DFT results

formula & space group & system & method & result & measured \\
\hline
tetragonal rubidium copper rhodium bromide Rb$_{2}$CuRhBr$_{6}$ & No. 87 & - & r2SCAN+rVV10 & lowest optical vibration -40 cm⁻¹; highest vibration at Γ, with the longitudinal shift 231 cm⁻¹ & - \\
EuGe2-type BaSi$_{2}$ & - & - & r2SCAN meta-GGA & share of sunlight that a flat surface absorbs 58 %; plasmonic quality −ε1/ε2 at 555 nm 0.00; reflectance at 555 nm 40 %; transmittance of daylight through a film 10 nm thick 34 %; contrast of the reflectance between polarisations at 555 nm 3 points; ratio of the second-greatest to the greatest of the three principal plasma energies 1 & - \\
monoclinic BeCdSi$_{2}$As$_{4}$ & No. 7 & - & r2SCAN+rVV10 & lowest optical vibration at Γ 53 cm⁻¹; highest vibration at Γ, with the longitudinal shift 510 cm⁻¹ & - \\
rhombohedral CsIBr$_{2}$ & No. 166 & - & r2SCAN+rVV10 & volume 38.4 Å³/atom & - \\
tetragonal SiSeS & No. 98 & - & r2SCAN meta-GGA & electronic permittivity by r2SCAN 5.19 & - \\
RbLi₃TiSe₄ & #215 & temperature: 600, doping: 21 & scattering in proportion to the density of states in r2SCAN with spin-orbit coupling & Seebeck coefficient with 10²¹ electrons per cm³ at 600 K, with scattering in proportion to the density of states -117 μV/K; Seebeck coefficient with 10²¹ holes per cm³ at 600 K, with scattering in proportion to the density of states 152 μV/K & - \\
tetragonal titanium tantalum silicide Ti$_{2}$TaSi & No. 82 & - & r2SCAN meta-GGA & root-mean-square Fermi velocity 1.55 10⁵ m/s & - \\
trigonal lithium magnesium hafnium nitride Li$_{2}$Mg$_{4}$Hf$_{9}$N$_{14}$ & No. 164 & - & r2SCAN meta-GGA & density 9.89 g/cm³; energy above competing phases 34 meV/atom; cohesive energy 6.30 eV/atom; states at Fermi level 0.10 per eV per atom & - \\
tetragonal LiBaHSe & No. 129 & - & r2SCAN meta-GGA & density 4.32 g/cm³; energy above competing phases 25 meV/atom; cohesive energy 3.52 eV/atom & - \\
FeB-type MnB & No. 62 & - & r2SCAN meta-GGA & volume 8.3 Å³/atom & volume = 8.58 Å³/atom (diffraction) \\
hexagonal scandium titanium boride ScTi$_{2}$B$_{6}$ & No. 191 & - & r2SCAN meta-GGA & density 4.22 g/cm³; energy above competing phases -2 meV/atom; cohesive energy 6.66 eV/atom; states at Fermi level 0.18 per eV per atom & - \\
tetragonal LaSbTe & No. 129 & - & r2SCAN+rVV10 & formation energy -1.48 eV/atom & - \\
tetragonal yttrium bismuth telluride YBiTe$_{4}$ & No. 129 & - & r2SCAN+rVV10 & share of sunlight that a flat surface absorbs 36 %; plasmonic quality −ε1/ε2 at 633 nm 0.32; reflectance at 633 nm 58 % & - \\
rhombohedral potassium copper antimonide K$_{3}$Cu$_{3}$Sb$_{2}$ & No. 166 & - & r2SCAN meta-GGA & volume 28.1 Å³/atom & - \\
trigonal potassium tantalum tungsten oxide K$_{2}$Ta$_{2}$WO$_{9}$ & No. 156 & - & an optimally tuned hybrid (PBE-based, with a spin-orbit correction) & theoretical excess of the least direct gap over the band gap, by the optimally tuned hybrid 0.26 eV & - \\
tetragonal Li$_{3}$InTe$_{2}$I$_{2}$ & No. 123 & - & r2SCAN+rVV10 & density 4.96 g/cm³; cohesive energy 2.84 eV/atom; states at Fermi level 0.20 per eV per atom & - \\